formula & symmetry & system & functional & formation enthalpy [eV per atom] & observed \\
\hline
rhombohedral B2CoGaO6 & R-3, No. 148 & - & r2SCAN+U & -2.15 & - \\
cubic BiNi2O4 & Fd-3m, No. 227 & - & r2SCAN meta-GGA & -1.10 & - \\
tetragonal Fe2GeS4 & I-4, No. 82 & - & r2SCANh & -0.60 & - \\
CaAg4Al8Si & P4mm & - & r2SCAN meta-GGA & -0.13 & - \\
hexagonal O2S3Sc4 & P63/mmc, No. 194 & - & r2SCAN+rVV10 & -2.82 & - \\
rhombohedral B3NO7Si2 & R32, No. 155 & - & r2SCAN meta-GGA & -2.51 & - \\
cubic BF7S & P23, No. 195 & spin-restricted & r2SCAN+rVV10 & -2.37 & BF7S (phase not stated): formation enthalpy -2025 kJ/mol, or -2.332 eV/atom (298 K) \\
orthorhombic Cs2Se3V & Cmcm, No. 63 & - & r2SCAN meta-GGA & -1.27 & - \\
cubic CaS & F-43m, No. 216 & - & vdW-DF3-opt2 & -1.97 & CaS (Fm-3m): formation enthalpy -480 kJ/mol (298 K) \\
tetragonal Ga5LuNd2O12 & I41/acd, No. 142 & - & r2SCAN meta-GGA & -2.75 & - \\
orthorhombic Ca3N4O3W2 & Cmc21, No. 36 & - & rev-vdW-DF2 & -1.81 & - \\
cubic Cu7Ni & Fm-3m, No. 225 & - & r2SCAN meta-GGA & 0.01 & - \\
IrPdIn2 & Fm-3m & - & r2SCAN meta-GGA & -0.34 & - \\
cubic AsNiZn & F-43m, No. 216 & - & r2SCAN meta-GGA & -0.26 & - \\
L21 Co2MnSn & - & - & r2SCAN meta-GGA & -0.13 & formation enthalpy -62.41 kJ/mol (powder, 298 K, high-temperature direct synthesis calorimetry) \\
LiCuMo2N4 & R3m & - & r2SCAN+rVV10 & -0.44 & - \\
trigonal Be2Ni2Si & P3m1, No. 156 & - & r2SCAN meta-GGA & -0.38 & - \\
trigonal As8Mg11Sn & P-3m1, No. 164 & - & r2SCAN+rVV10 & -0.67 & - \\
cubic BiLi8Na4Sn3 & Pm-3m, No. 221 & - & r2SCAN meta-GGA & -0.40 & - \\
XA-type CoFe2Si & - & - & r2SCAN meta-GGA & -0.32 & - \\
monoclinic O7Ti2Tl2 & P21, No. 4 & - & r2SCAN meta-GGA & -2.10 & - \\
orthorhombic BN2Ti4 & Cmcm, No. 63 & - & r2SCAN meta-GGA & -1.44 & - \\
monoclinic Au9RhY5 & Cm, No. 8 & - & r2SCAN meta-GGA & -0.87 & - \\
trigonal As2Mg2Se3Te2 & P-3m1, No. 164 & - & r2SCAN+rVV10 & -0.65 & - \\